{"compound": "sudovikovite (PtSe2)", "method": "r2SCAN+rVV10", "calculated electronic band gap [eV]": 0.00, "lab value": "PtSe2 (1T, P-3m1): band gap 0.62 eV (film, bilayer, scanning tunneling spectroscopy)"}
{"compound": "HfSnO3", "space_group": "R3m", "method": "HSE06", "calculated electronic band gap [eV]": 3.70}
{"compound": "Te2Br", "space_group": "Imm2", "method": "r2SCAN+rVV10", "E_f [eV per atom]": -0.12, "lab value": "Te2Br (phase not stated): formation enthalpy -48.2 kJ/mol (298 K, e.m.f. of galvanic cells)"}
{"compound": "orthorhombic CrKI3", "space_group": "Pnma", "method": "PBE", "volume [Å³/atom]": 36.0}
{"compound": "tetragonal Ag2YSi2", "space_group": "I4/mmm", "method": "r2SCAN", "compression modulus [GPa]": 106}
{"compound": "rhombohedral VNiF6", "space_group": "R-3", "method": "r2SCAN+rVV10", "volume [Å³/atom]": 11.4}
{"compound": "orthorhombic K2S3", "space_group": "Cmc21", "method": "r2SCAN", "electronic contribution to the dielectric constant from r2SCAN": 3.81}
{"compound": "tetragonal BiGdLa", "space_group": "I4/mmm", "method": "r2SCAN", "E_f [eV per atom]": -0.90}
{"compound": "cubic Au2S", "space_group": "Pn-3m", "method": "HSE06+D3", "calculated electronic band gap [eV]": 2.76}
{"compound": "elpasolite InNaCs2Cl6", "method": "HSE06", "calculated electronic band gap [eV]": 4.58, "lab value": "optical gap 4.9 eV (powder, UV-vis absorption)"}
{"compound": "monoclinic CrNa2O2", "space_group": "P21/m", "method": "r2SCAN", "calculated electronic band gap [eV]": 0.00}
{"compound": "monoclinic MoCr3O8", "space_group": "P21/c", "method": "r2SCAN+U", "calculated electronic band gap [eV]": 0.00}
{"compound": "orthorhombic Sr2AsF", "space_group": "Pmmn", "method": "r2SCAN", "E_f [eV per atom]": -2.40}
{"compound": "tetragonal V4Sb2H", "space_group": "I4/mmm", "method": "r2SCAN", "volume [Å³/atom]": 15.8}
{"compound": "tetragonal Mn2NaSbSe", "space_group": "P4mm", "method": "r2SCAN", "volume [Å³/atom]": 26.7}
{"compound": "orthorhombic V2ZrC2", "space_group": "P21212", "method": "PBE", "compression modulus [GPa]": 216}
{"compound": "MnP-type FeP", "space_group": "Pnma", "method": "r2SCAN", "volume [Å³/atom]": 11.3, "lab value": "volume 11.80 Å³/atom (diffraction)"}
{"compound": "MnCl2", "space_group": "Pn-3m", "method": "r2SCAN+U", "total magnetic moment per atom [μB per atom]": 0.00}
{"compound": "rhombohedral LaTlO2", "space_group": "R-3m", "method": "a fit to the RPA's screening (on r2SCAN's bands)", "inverse screening length μ [Å⁻¹]": 1.28}
{"compound": "orthorhombic BiSCl", "space_group": "Pnma", "method": "r2SCAN", "E_f [eV per atom]": -0.78, "lab value": "formation enthalpy -207.5 kJ/mol (powder, 298 K, decomposition pressure measurements)"}
{"compound": "rhombohedral PdMnF6", "space_group": "R-3", "method": "r2SCAN+U", "calculated minimum direct band gap [eV]": 1.86}
{"compound": "tetragonal CdLiCsSe2", "space_group": "P42/mmc", "method": "r2SCAN", "E_f [eV per atom]": -1.25}
{"compound": "tetragonal BeBaO2", "space_group": "I4/mcm", "method": "r2SCAN+rVV10", "total magnetic moment per atom [μB per atom]": 0.00}
{"compound": "tetragonal GaCa6SiN2", "space_group": "P4/mmm", "method": "r2SCAN", "shear modulus μ [GPa]": 46, "Young's modulus E [GPa]": 110}